Co2AgAl4 (space group R-3m) by MACE-MPA-0 (machine-learned potential) -> stiffness matrix element C44 35.94 GPa, Poisson's ratio (Voigt–Reuss–Hill average) 0.324, speed of sound (longitudinal, polycrystalline) 5.479 km/s, transverse acoustic velocity vT in polycrystalline form 2.793 km/s, ΘD (elastic) 386.4 K
Au3In (space group Pmmn), (001) surface, 5.1 Å film by r²SCAN -> electronic DOS in a window of about ±0.2 eV centered on the Fermi energy 0.384 states/eV per atom
4Hb-TaS2 (space group P63/mmc), Sn on the Ta site (site 2 of 2), 1 out of 12 by LDA -> electronic DOS in a window of about ±0.4 eV centered on the Fermi energy 0.512 states/eV per atom
NiSn (space group P6/mmm), (10-10) surface, 10.6 Å thick film by HSE06 -> workfunction 4.49 eV
ordered Hf0.5Zr1.5SnN (space group P3m1) by r2SCAN+SOC (remark: doubtful) -> electronic DOS in a window of about ±0.4 eV centered on the Fermi energy 0.458 states/eV per atom
Sc2C3N6 (space group C2/m), neutral N vacancy (site 1 of 3), pure-element reservoirs, 33-atom supercell by optB88-vdW (remark: doubtful: it includes the strain energy of another functional's geometry) -> formation energy E_f 2.60 eV
brookite (TiO2), (010) surface, 4.6 Å thick film by GGA-PBEsol -> E_surf 0.79 J/m² [experiment: TiO2 (brookite, Pbca): mean surface energy = 1 J/m² (calorimetry)]
SrAu2AgGe, thin (010)-oriented layer, ~9 Å thick ({100} of the parent tetragonal lattice), outermost Ge replaced by Si by GGA-PBEsol -> workfunction 3.68 eV
Ca2HfIr3 (space group P63/mmc), (10-10) surface, 9.8 Å thick film by r²SCAN (remark: doubtful) -> electronic DOS in a window of about ±0.2 eV centered on the Fermi energy 0.633 states/eV per atom
NaLiCuF6 (space group P312) by GGA-PBEsol -> average volume per atom 12.1 Å³/atom
ordered Hf0.5Ti0.5N (space group R-3m), C on the N site, 1 out of 14 by r²SCAN -> a-axis length 3.124 angstrom, length of lattice vector c 15.15 angstrom, mean distance between the dopant and its 6 nearest neighbours 2.173 angstrom, relative change in mean atomic volume 0.513 %
MgZnHfO4 (space group Cm) by MS-B86bl -> average volume per atom 13.1 Å³/atom
Ti2ZnAl3 (space group P63/mmc), neutral Al antisite on the Zn site, supercell of 36 atoms by r²SCAN -> largest displacement of a host atom 0.057 angstrom
Mg6Ga5Al (space group Immm) by r²SCAN -> a-axis length 4.248 angstrom, lattice parameter b 8.158 angstrom, length of lattice vector c 12.79 angstrom
Cr2Ag2SbS6 (space group C2/m) by TM (remark: doubtful: the gap is so narrow that the bands may be inverted) -> hole conductivity effective mass (directional harmonic mean) 0.983 m_0
SmOBr (space group P4/nmm), (100) surface, 5.8 Å thick film by GGA-PBEsol -> workfunction 4.58 eV
Ba3Sr3ZrO8 (space group C2/m) by SevenNet-l3i5 (machine-learned potential) -> isotropic shear modulus μ (Hill approximation) 43.19 GPa, E_VRH 109.1 GPa, highest phonon frequency at q = 0 for the cell used in the calculation 531.0 1/cm, energy of mixing ΔE_mix (reference states: Sr6ZrO8 and Ba6ZrO8, both in space group Fm-3m) 34.95 meV atom⁻¹, Poisson's ratio (Voigt–Reuss–Hill average) 0.263, speed of sound (longitudinal, polycrystalline) 5.186 km/s
ordered Rb1.5Na0.5MoO4 (space group P-3m1), W on the Mo site, 1 out of 6 by HSE06 -> theoretical largest gap near EF 6.138 eV, theoretical energy separation between the highest filled and lowest empty states 6.138 eV [experiment: undoped Rb1.5Na0.5MoO4 (P-3m1): optical gap = 4.84 eV (UV-vis-NIR diffuse reflectance edge)]
ScRhAs (space group P31m) by LDA -> electronic DOS in a window of about ±0.4 eV centered on the Fermi energy 0.647 states/eV per atom
Zr3Se2Te4 (space group P-3m1), neutral Se vacancy, supercell of 36 atoms by r2SCAN+D3(BJ) -> electronic DOS in a window of about ±0.4 eV centered on the Fermi energy 0.328 states/eV per atom
ordered NiCoSi0.75Ge0.25 (space group Pm) by PET-OMat-S (machine-learned potential) -> average volume per atom 11.0 Å³/atom
ScZr4Cu (space group P4/mmm), (101) surface, 12.3 Å film by vdW-DF3-opt1 -> electronic DOS in a window of about ±0.2 eV centered on the Fermi energy 1.248 states/eV per atom
RuZn4 (space group I4/m) by GGA-PBEsol -> electronic DOS in a window of about ±0.2 eV centered on the Fermi energy 0.412 states/eV per atom, isotropic shear modulus μ (Hill approximation) 49.71 GPa, E_VRH 133.2 GPa, stiffness matrix element C11 197.2 GPa, stiffness matrix element C12 93.49 GPa, stiffness matrix element C13 127.7 GPa
chalcopyrite AgGaS2 (space group I-42d), Nb substituting for Ga, 1 in 8 by r2SCAN+D3(BJ)-ATM (remark: doubtful: it includes the strain energy of another functional's geometry) -> ΔE_sub 0.69 eV
Ti3Ag3S8 (space group R-3m), Sn substituting for Ti, 1 in 6 by rev-vdW-DF2 -> electronic DOS in a window of about ±0.4 eV centered on the Fermi energy 0.350 states/eV per atom
CaTiO3 (space group R-3), (10-11) surface, 4.4 Å thick film by LDA -> EA 1.70 eV
ZrNbSb (space group I4/mmm), (001) surface, 7.4 Å thick film by GGA-PBEsol -> electronic DOS in a window of about ±0.2 eV centered on the Fermi energy 0.610 states/eV per atom
GaSeF (space group Pnnm) by HSE06+D3 -> theoretical min. direct gap 3.825 eV
ZnVO3 (space group Pnma), (100) surface, 5.1 Å thick film by GGA-PBEsol -> magnetization M 0.20 μB/atom
Na2ThP2 (space group P-3m1) by SevenNet-0 (machine-learned potential) (remark: without LO-TO splitting) -> highest Γ-point phonon frequency 243 1/cm
KSnBr3 (space group Cmcm), (100) surface, 6.4 Å thick film by GGA-PBEsol -> E_surf 0.21 J/m²
GdCoPbSi2 (space group Fmm2) by PET-OMat-S (machine-learned potential) -> ΘD (elastic) 238.9 K